First-principles data

AlAsO6Sr2 (#225) | a learned potential, on a structure that the potential relaxed and DFT didn't | volume by a learned potential, on a structure that it relaxed and DFT didn't: 10.53 Å³ per atom | formation energy by a learned potential, on a structure that it relaxed and DFT didn't: -2.835 eV per atom | energy above rivals by a learned potential, on a structure that it relaxed and DFT didn't: 112 meV per atom
NaMnO3 (sodium manganese oxide) (#62) | a learned potential, on a structure that the potential relaxed and DFT didn't | volume by a learned potential, on a structure that it relaxed and DFT didn't: 9.72 Å³ per atom | formation energy by a learned potential, on a structure that it relaxed and DFT didn't: -1.477 eV per atom | energy above rivals by a learned potential, on a structure that it relaxed and DFT didn't: 278 meV per atom
AuO3Sb (#12) | a learned potential, on a structure that the potential relaxed and DFT didn't | volume by a learned potential, on a structure that it relaxed and DFT didn't: 15.03 Å³ per atom | formation energy by a learned potential, on a structure that it relaxed and DFT didn't: -0.995 eV per atom | energy above rivals by a learned potential, on a structure that it relaxed and DFT didn't: 75 meV per atom
AgGeIn4Sb3 (#215) | a learned potential, on a structure that the potential relaxed and DFT didn't | volume by a learned potential, on a structure that it relaxed and DFT didn't: 29.52 Å³ per atom | formation energy by a learned potential, on a structure that it relaxed and DFT didn't: -0.024 eV per atom | energy above rivals by a learned potential, on a structure that it relaxed and DFT didn't: 116 meV per atom
Al3LaRhSi2Y2 (#38) | a learned potential, on a structure that the potential relaxed and DFT didn't | volume by a learned potential, on a structure that it relaxed and DFT didn't: 19.88 Å³ per atom | formation energy by a learned potential, on a structure that it relaxed and DFT didn't: -0.853 eV per atom | energy above rivals by a learned potential, on a structure that it relaxed and DFT didn't: 18 meV per atom
Mg3Pd14P12 (magnesium palladium phosphide) (#13) | a learned potential, on a structure that the potential relaxed and DFT didn't | volume by a learned potential, on a structure that it relaxed and DFT didn't: 16.02 Å³ per atom | formation energy by a learned potential, on a structure that it relaxed and DFT didn't: -0.527 eV per atom | energy above rivals by a learned potential, on a structure that it relaxed and DFT didn't: 58 meV per atom
Ta-Nb-Mo-Au compound TaNbMoAu (#129) | a learned potential, on a structure that the potential relaxed and DFT didn't | volume by a learned potential, on a structure that it relaxed and DFT didn't: 16.90 Å³ per atom | formation energy by a learned potential, on a structure that it relaxed and DFT didn't: -0.106 eV per atom | energy above rivals by a learned potential, on a structure that it relaxed and DFT didn't: 79 meV per atom
Ti9OsCuTe (P-1) | a learned potential, on a structure that the potential relaxed and DFT didn't | volume by a learned potential, on a structure that it relaxed and DFT didn't: 16.48 Å³ per atom | formation energy by a learned potential, on a structure that it relaxed and DFT didn't: -0.239 eV per atom | energy above rivals by a learned potential, on a structure that it relaxed and DFT didn't: 49 meV per atom
B2CrHLiO6 (#15) | a learned potential, on a structure that the potential relaxed and DFT didn't | volume by a learned potential, on a structure that it relaxed and DFT didn't: 7.08 Å³ per atom | formation energy by a learned potential, on a structure that it relaxed and DFT didn't: -2.158 eV per atom | energy above rivals by a learned potential, on a structure that it relaxed and DFT didn't: 162 meV per atom
HgMgNaSbTe (#156) | a learned potential, on a structure that the potential relaxed and DFT didn't | volume by a learned potential, on a structure that it relaxed and DFT didn't: 29.73 Å³ per atom | formation energy by a learned potential, on a structure that it relaxed and DFT didn't: -0.617 eV per atom | energy above rivals by a learned potential, on a structure that it relaxed and DFT didn't: 23 meV per atom
Ta-Pt-Cu compound TaPtCu (#62) | a learned potential, on a structure that the potential relaxed and DFT didn't | volume by a learned potential, on a structure that it relaxed and DFT didn't: 14.75 Å³ per atom | formation energy by a learned potential, on a structure that it relaxed and DFT didn't: -0.398 eV per atom | energy above rivals by a learned potential, on a structure that it relaxed and DFT didn't: 46 meV per atom
TlHg4SbTe3 (P-43m) | a learned potential, on a structure that the potential relaxed and DFT didn't | volume by a learned potential, on a structure that it relaxed and DFT didn't: 33.08 Å³ per atom | formation energy by a learned potential, on a structure that it relaxed and DFT didn't: -0.066 eV per atom | energy above rivals by a learned potential, on a structure that it relaxed and DFT didn't: 89 meV per atom
RuWO6 (ruthenium tungsten oxide) (#3) | a learned potential, on a structure that the potential relaxed and DFT didn't | volume by a learned potential, on a structure that it relaxed and DFT didn't: 12.05 Å³ per atom | formation energy by a learned potential, on a structure that it relaxed and DFT didn't: -1.422 eV per atom | energy above rivals by a learned potential, on a structure that it relaxed and DFT didn't: 97 meV per atom
Al2B4C (#147) | a learned potential, on a structure that the potential relaxed and DFT didn't | volume by a learned potential, on a structure that it relaxed and DFT didn't: 9.46 Å³ per atom | formation energy by a learned potential, on a structure that it relaxed and DFT didn't: 0.145 eV per atom | energy above rivals by a learned potential, on a structure that it relaxed and DFT didn't: 289 meV per atom
NbSb (niobium antimonide) (#109) | a learned potential, on a structure that the potential relaxed and DFT didn't | volume by a learned potential, on a structure that it relaxed and DFT didn't: 20.86 Å³ per atom | formation energy by a learned potential, on a structure that it relaxed and DFT didn't: -0.285 eV per atom | energy above rivals by a learned potential, on a structure that it relaxed and DFT didn't: 100 meV per atom
BCaFMgO3 (#62) | a learned potential, on a structure that the potential relaxed and DFT didn't | volume by a learned potential, on a structure that it relaxed and DFT didn't: 11.08 Å³ per atom | formation energy by a learned potential, on a structure that it relaxed and DFT didn't: -3.310 eV per atom | energy above rivals by a learned potential, on a structure that it relaxed and DFT didn't: 43 meV per atom
ScCo4Be8 (I4/mmm) | a learned potential, on a structure that the potential relaxed and DFT didn't | volume by a learned potential, on a structure that it relaxed and DFT didn't: 9.47 Å³ per atom | formation energy by a learned potential, on a structure that it relaxed and DFT didn't: -0.247 eV per atom | energy above rivals by a learned potential, on a structure that it relaxed and DFT didn't: 48 meV per atom
Hf-Pt-Cu compound HfPtCu (#63) | a learned potential, on a structure that the potential relaxed and DFT didn't | volume by a learned potential, on a structure that it relaxed and DFT didn't: 16.30 Å³ per atom | formation energy by a learned potential, on a structure that it relaxed and DFT didn't: -0.786 eV per atom | energy above rivals by a learned potential, on a structure that it relaxed and DFT didn't: -15 meV per atom
N5P3 (#5) | a learned potential, on a structure that the potential relaxed and DFT didn't | volume by a learned potential, on a structure that it relaxed and DFT didn't: 10.07 Å³ per atom | formation energy by a learned potential, on a structure that it relaxed and DFT didn't: -0.183 eV per atom | energy above rivals by a learned potential, on a structure that it relaxed and DFT didn't: 134 meV per atom; vs measured: N5P3 (Imm2): volume 9.25 Å³/atom (diffraction); N5P3 (phase not stated): formation enthalpy -70.4 kcal/mol (from red P)
AlBFePd5Rh (#85) | a learned potential, on a structure that the potential relaxed and DFT didn't | volume by a learned potential, on a structure that it relaxed and DFT didn't: 13.59 Å³ per atom | formation energy by a learned potential, on a structure that it relaxed and DFT didn't: -0.383 eV per atom | energy above rivals by a learned potential, on a structure that it relaxed and DFT didn't: 72 meV per atom
ZrCoNi2P (zirconium cobalt nickel phosphide) (#187) | a learned potential, on a structure that the potential relaxed and DFT didn't | volume by a learned potential, on a structure that it relaxed and DFT didn't: 13.39 Å³ per atom | formation energy by a learned potential, on a structure that it relaxed and DFT didn't: -0.503 eV per atom | energy above rivals by a learned potential, on a structure that it relaxed and DFT didn't: 268 meV per atom
NaFe2Pd2 (I4/mmm) | a learned potential, on a structure that the potential relaxed and DFT didn't | volume by a learned potential, on a structure that it relaxed and DFT didn't: 16.79 Å³ per atom | formation energy by a learned potential, on a structure that it relaxed and DFT didn't: 0.230 eV per atom | energy above rivals by a learned potential, on a structure that it relaxed and DFT didn't: 335 meV per atom
CCa2O4 (#62) | a learned potential, on a structure that the potential relaxed and DFT didn't | volume by a learned potential, on a structure that it relaxed and DFT didn't: 13.30 Å³ per atom | formation energy by a learned potential, on a structure that it relaxed and DFT didn't: -2.661 eV per atom | energy above rivals by a learned potential, on a structure that it relaxed and DFT didn't: 92 meV per atom; vs measured: volume 9.22 Å³/atom (diffraction)
Ti-W-Ir compound TiW4Ir3 (#187) | a learned potential, on a structure that the potential relaxed and DFT didn't | volume by a learned potential, on a structure that it relaxed and DFT didn't: 15.02 Å³ per atom | formation energy by a learned potential, on a structure that it relaxed and DFT didn't: -0.098 eV per atom | energy above rivals by a learned potential, on a structure that it relaxed and DFT didn't: 282 meV per atom